First-principles data

When a (10-10)-cut slab of VP (vanadium phosphide) (about 8 Å thick, with As for the outermost P) is calculated with GGA-PBEsol, the avg. NN distance rNN is 2.343 Å, the out-of-plane distance between the outermost atoms is 7.636 Å and the distance from a substituted site to the nearest host atom in the film is 2.504 Å.
When a (11-20)-oriented C3 Ta2 Zr1 surface in P-3m1, trigonal (9.6 Å film) is calculated with r²SCAN, the E_vac − EF is 3.6 eV.
When N substituting for O (site 6 of 6) in W3MoO12 in P4 (8.33% N) is calculated with GGA-PBE, the total spin magnetic moment of the cell is 1 μB and the largest atomic spin magnetic moment is 0.215 μB.
When a nanosheet of Ge2 Si1 in I4/mmm, tetragonal (3 layers) is calculated with rev-vdW-DF2, the energy of cleavage is 0.8 J m-2.
When a (11-20)-oriented Fe1 Li1 S1 Se1 surface in P3m1, trigonal (7.0 Å film) is calculated with GGA-PBEsol (remark: doubtful), the E_vac − EF is 4.7 eV.
We ran GGA-PBE on ordered Hf0.75Ti0.25Si0.5Ge0.5 in Fmmm, orthorhombic and found that its ρ is 9.194 g/cc, its avg. NN distance rNN is 2.706 Å, its a-axis lattice constant is 7.587 Å, its b lattice parameter is 7.722 Å, its lattice constant c is 9.678 Å and its average distance between Ti and its 12 nearest neighbours is 2.959 Å.
We ran GGA-PBE on a (11-20)-oriented Li2 Nb1 O6 Sb1 surface in R-3, rhombohedral (5.2 Å film) and found that its avg. NN distance rNN is 1.918 Å, its geometric slab thickness excluding atomic radii is 4.840 Å and its shortest interatomic contact is 1.776 Å.
We ran GGA-PBEsol on a (010)-oriented ordered BaSi1.5Ge0.5 surface in Imm2, orthorhombic (4.7 Å film) and found that its avg. NN distance rNN is 2.655 Å, its geometric slab thickness excluding atomic radii is 3.517 Å and its shortest interatomic contact is 2.347 Å.
When a Zr atom occupying an Y lattice site (ZrY) in B4 Co4 Sc1 Y1 in P4/mmm, tetragonal (1 in 4) is calculated with r²SCAN+SOC, the average DOS within approximately ±0.4 eV of the Fermi level is 0.429 states/eV per atom.
When a neutral Si-on-Ge antisite in Si4GeC3 in P-43m (32-atom cell) is calculated with GGA-PBEsol (remark: doubtful), the average DOS within approximately ±0.4 eV of the Fermi level is 0.110 states/eV per atom.
We ran GGA-PBEsol on the (10-10) surface of CoCu in P-3m1 (8.6 Å film) and found that its E_surf is 2.2 J m-2.
We ran PET-OMat-S (machine-learned potential) on diamond cubic Si in Fd-3m and found that its G_VRH is 59.83 GPa, its Hill Young's modulus EH is 145.8 GPa, its elastic constant C11 is 147.1 GPa, its elastic constant C12 is 55.92 GPa, its elastic constant C44 is 71.76 GPa and its ν_VRH is 0.218. Measurements on it find a shear modulus of 68.1 GPa (treated as isotropic solid), a Young's modulus of 160 GPa (diamond), a C11 of 165.6 GPa (cubic, single crystal), a C12 of 64 GPa (cubic, single crystal, 298 K), a C44 of 79.6 GPa (diamond, single crystal, pure) and a Poisson's ratio of 0.28 (diamond cubic, 300 K, (100) orientation).
We ran PBE+D3 on a neutral Al monovacancy (VAl) (site 2 of 4) in ordered In0.5Al0.5P in R3m, rhombohedral (48-atom cell, from the pure elements) (remark: doubtful: it includes the strain energy of another functional's geometry) and found that its energy of formation is 5.0 eV.
When the (0001) surface of hcp Rh in P63/mmc (6.5 Å film) is calculated with DFT-LDA, the average DOS within approximately ±0.2 eV of the Fermi level is 2.080 states/eV per atom.
When a neutral O interstitial (O_{i}) in C1 N1 Zr3 in R-3, rhombohedral (30-atom cell, from the pure elements) is calculated with GGA-PBEsol, the energy of formation is -5.9 eV.
We ran r²SCAN+rVV10 on a nanosheet of Ge1 Sb2 Se4 in R3m, rhombohedral (2 layers) (remark: doubtful) and found that its E_vac − EF is 5.8 eV.
We ran PBE+D4 on a (010)-oriented Al2 As2 In1 P1 surface in Cm, monoclinic (8.1 Å film) (remark: doubtful: it includes the strain energy of another functional's geometry) and found that its E_surf is 0.9 J m-2.
We ran HSE on a nanosheet of GaTe (gallium telluride) (under +2.4% of biaxial strain in its plane) and found that its valence band maximum below the vacuum level is 5.6 eV.
We ran GGA-PBE on a (111)-oriented bcc tantalum surface (7.6 Å film) and found that its average DOS within approximately ±0.2 eV of the Fermi level is 1.192 states/eV per atom.
We ran PET-MAD-S 1.6 (machine-learned potential) on a (100)-oriented Ag2 Pd1 Sn1 surface in Pmmn, orthorhombic (4.6 Å film) and found that its E_surf is 0.8 J m-2.
We ran PBE+D3(BJ) on ordered In0.5Ga0.5Se in Pm, monoclinic and found that its a-axis lattice constant is 6.758 Å, its b lattice parameter is 3.886 Å, its lattice constant c is 8.430 Å, its ρ is 5.328 g/cc, its avg. NN distance rNN is 2.513 Å and its β (conventional cell) is 105.4 degrees.
We ran HSE on a nanosheet of WS2 (tungsten disulfide) in P63/mmc, hexagonal (2 layers) and found that its valence band maximum below the vacuum level is 5.7 eV. Experiment gives WS2 (R3m) an ionisation energy of 5.74 eV (film, 1 layer).
We ran PBE+D3(BJ) on a neutral O interstitial (O_{i}) in 2H-niobium diselenide (24-atom cell, Nb-rich) and found that its energy of formation is -0.8 eV.
When a sheet of BiSbOS2 is calculated with SevenNet-l3i5 (machine-learned potential), the enthalpy of formation is -0.6 eV atom⁻¹.
When Li1 P1 Se1 Te3 Zn1 in P1, triclinic is calculated with rev-vdW-DF2 (remark: doubtful: the cells may differ in a second way, such as a distortion that only some of them made, so their differences needn't come from the stated change), the calculated band-gap energy is 0.4 eV.
When Cd3 Pb3 S1 Se2 Te3 in Cm, monoclinic is calculated with GGA-PBE, the enthalpy of formation is -0.4 eV atom⁻¹.
When Al4 C5 Zr2 in R-3m, rhombohedral is calculated with WC, the average DOS within approximately ±0.4 eV of the Fermi level is 0.171 states/eV per atom.
We ran DFT-LDA on Sn substituting for W (site 2 of 2) in WMoN2 in P3m1 (25% Sn) and found that its average DOS within approximately ±0.4 eV of the Fermi level is 0.315 states/eV per atom.
When SnHf2TiO8 in P3m1 is calculated with GGA-PBEsol (remark: doubtful: the cell and its end members may not have kept one structure), the energy of mixing ΔE_mix (reference states: SnHf3O8 and SnTi3O8, both in space group P3m1) is -0.709 meV/atom.
When a (010)-oriented ordered Sn0.8Ge0.2S0.6Te0.4 surface in R3m, rhombohedral (6.2 Å film) is calculated with DFT-LDA (remark: doubtful: it includes the strain energy of another functional's geometry), the E_surf is 0.5 J m-2.
When a C atom occupying a B lattice site (CB) (site 2 of 3) in hP12-tungsten diboride in P63/mmc, hexagonal (3.12% C) is calculated with r²SCAN, the average DOS within approximately ±0.4 eV of the Fermi level is 0.282 states/eV per atom.
We ran PET-OMAD-S (machine-learned potential) on Ge2 Si6 Ti5 W3 in Pmm2, orthorhombic and found that its bulk modulus is 165 GPa.